DFT results

Compound	Space group	Theory	Cell volume per atom [Å³/atom]	experimental value
Zr6Ga2Al	P-62m, No. 189	PET-OMAD-S (machine-learned potential)	20	-
BaSr2V2O8	R3m	revTPSS	15	-
La2AgSi	Fm-3m, No. 225	r²SCAN	27	-
BaCdO2	P3121	r²SCAN	20	BaCdO2 (Pnma): volume 16.86 Å³/atom (diffraction)